Task: estimate the r²SCAN result for the (111) surface of diamond cubic Si (space group Fd-3m) (6.3 Å film, hydrogen-capped).
Answer: ionization energy 5.08 eV

Task: estimate the HSE06@PBE result for a two-dimensional structure of ordered InSe0.5S0.5 (space group No. 160) (2 monolayers) (remark: doubtful).
Answer: ionization energy 6.45 eV

Task: estimate the LDA+SOC result for the (001) surface of B1 sodium bromide (film thickness 9.1 Å).
Answer: ionization energy 6.44 eV

Task: estimate the PBE+D3(BJ) result for a two-dimensional structure of GeAsSe.
Answer: ionization energy 5.61 eV

Task: estimate the GGA-PBE result for the (110) surface of ScInN2 (space group P4/mmm) (4.5 Å film).
Answer: ionization energy 3.76 eV

Task: estimate the r2SCAN+D3(BJ) result for a sheet of CaCdCl4 (space group C2/m) (2 layers).
Answer: ionization energy 8.42 eV

Task: estimate the PBE+D3 result for the (11-20) surface of ordered GaP0.4As0.6 (space group No. 160) (film thickness 8.0 Å).
Answer: ionization energy 5.01 eV

Q: What does DFT-LDA give for the (010) surface of ordered Mg0.6Zn0.4O (space group No. 71) (film thickness 6.4 Å)?
A: The ionization energy is 5.30 eV.

Task: estimate the GGA-PBE result for the (010) surface of Ge2N2O (space group No. 9) (film thickness 5.4 Å).
Answer: ionization energy 6.89 eV

Q: What does DFT-LDA give for the (11-20) surface of wurtzite gallium monophosphide (film thickness 7.7 Å)?
A: The ionization energy is 5.68 eV.
As measured, GaP (F-43m) has an ionisation energy of 6 eV (approximate).

Q: What does RPBE give for a thin (11-20)-oriented layer of germanium(II) telluride (ca. 13 Å thick)?
A: The ionization energy is 4.66 eV.

Q: What does DFT-LDA give for a two-dimensional structure of tungsten(IV) sulfide?
A: The ionization energy is 5.95 eV.

Task: estimate the r²SCAN result for the (110) surface of zinc-blende AlAs (space group F-43m) (6.0 Å film).
Answer: ionization energy 5.60 eV
As measured, AlAs (F-43m) has an ionisation energy of 6 eV.

Task: estimate the HSEsol result for a neutral Se vacancy defect in a sheet of ZrSSe (36-atom simulation cell).
Answer: ionization energy 5.07 eV

Task: estimate the GGA-PBE result for the (100) surface of ordered MgSe0.4Te0.6 (space group No. 12) (film thickness 9.2 Å).
Answer: ionization energy 5.18 eV

Task: estimate the AM05 result for a two-dimensional structure of ordered In0.5Ga0.5Se0.5Te0.5 (remark: doubtful).
Answer: ionization energy 4.80 eV

Task: estimate the optB88-vdW result for a sheet of α-SnO (space group P4/nmm) (1 layer).
Answer: ionization energy 5.25 eV
As measured, SnO (P4/nmm) has an ionisation energy of 4.65 eV (film, p-type, measured in air, photoelectron spectroscopy in air).

Task: estimate the PBEsol+D3 result for the (11-20) surface of ordered In0.75Al0.25P (space group No. 156) (film thickness 10.2 Å).
Answer: ionization energy 5.26 eV

Q: What does SCAN give for a two-dimensional structure of ordered Sn0.5Ge0.5Se (space group No. 11) (2 monolayers)?
A: The ionization energy is 4.90 eV.

Task: estimate the HSE06@PBE result for a thin (001)-oriented layer of calcium dichloride (approx. thickness 10 Å, Ba instead of the outermost Ca).
Answer: ionization energy 6.32 eV

Task: estimate the GGA-PBE result for the (001) surface of scheelite-type silver(I) perrhenate (film thickness 14.5 Å).
Answer: ionization energy 7.44 eV

Task: estimate the GGA-PBE result for the (11-20) surface of copper indium disulfide (space group No. 156) (film thickness 5.9 Å).
Answer: ionization energy 5.04 eV
Experiment gives CuInS2 (I-42d) an ionisation energy of 5.05 eV.

Q: What does HSE06@PBE give for a two-dimensional structure of BiSbTe3 (space group No. 160) (2 monolayers) (remark: doubtful)?
A: The ionization energy is 4.90 eV.

Q: What does HSE give for the (110) surface of orthorhombic tridymite (silicon(IV) oxide) (space group No. 20) (film thickness 13.2 Å)?
A: The ionization energy is 7.61 eV.
In experiments on SiO2 (amorphous), the ionisation energy is 9.4 eV.

Q: What does r²SCAN give for Cd at the In position (site 4 of 4) in a sheet of ordered InSe0.75S0.25 (doped with 12.5% cadmium) (remark: doubtful)?
A: The ionization energy is 6.28 eV.

Q: What does HSE06@PBE give for the (10-10) surface of wurtzite CdTe (space group P63mc) (12.1 Å film)?
A: The ionization energy is 5.73 eV.
Experiment gives CdTe (F-43m) an ionisation energy of 5.9 eV (photoemission threshold).

Task: estimate the DFT-LDA result for the (11-20) surface of InVC2 (space group No. 160) (film thickness 8.5 Å).
Answer: ionization energy 4.42 eV

Task: estimate the GGA-PBE result for a two-dimensional structure of α-tin(II) selenide (3 monolayers).
Answer: ionization energy 4.27 eV
Measurements on SnSe (orthorhombic (GeS-type, Pnma)) find an ionisation energy of 4.92 eV ((100) face, XPS secondary cut-off).

Task: estimate the HSE result for a two-dimensional structure of MnP2SnS6.
Answer: ionization energy 5.91 eV

Q: What does r²SCAN give for the (001) surface of Ca2VN3 (space group No. 15) (film thickness 11.5 Å)?
A: The ionization energy is 4.57 eV.

Q: What does PBE+U give for a two-dimensional structure of GeCrTe3?
A: The ionization energy is 4.77 eV.

Task: estimate the PBE+D3(BJ) result for the (110) surface of RbKBrI (space group P4/mmm) (3.5 Å film).
Answer: ionization energy 5.63 eV